Calculated properties

| crystal | symmetry | system | method | remark | result | lab value |
|---|---|---|---|---|---|---|
| Cs2AcLaS4 | P2/m, no. 10 | neutral point defect Vac_Ac, supercell size: 32 atoms | RS-DDH | - | computed widest gap near the Fermi level 2.458 eV; computed gap between filled and empty levels 0.939 eV; net spin moment of the cell 3 μB; largest spin moment on one atom 0.354 μB | - |
| MgO2 | Pa-3 | Pd substituting for Mg, 1 in 16 | PBEsol | doubtful | computed widest gap near the Fermi level 1.165 eV | MgO2 (Pa-3): optical gap 4.41 eV (nanostructure, UV-Vis absorption) |
| Cu2MnGeSe4 | Pmn2_1, no. 31 | neutral point defect Vac_Ge, supercell size: 32 atoms | HSE06 | - | computed widest gap near the Fermi level 0.368 eV; computed gap between filled and empty levels 0.000 eV; net spin moment of the cell 16 μB; largest spin moment on one atom 4.403 μB | undoped Cu2MnGeSe4 (Pmn21): band gap 1.48 eV |
| TiSnS4 | P222_1, no. 17 | neutral point defect Vac_Ti, supercell size: 24 atoms | evGW0@r2SCAN | - | computed widest gap near the Fermi level 1.591 eV; computed gap between filled and empty levels 1.591 eV | - |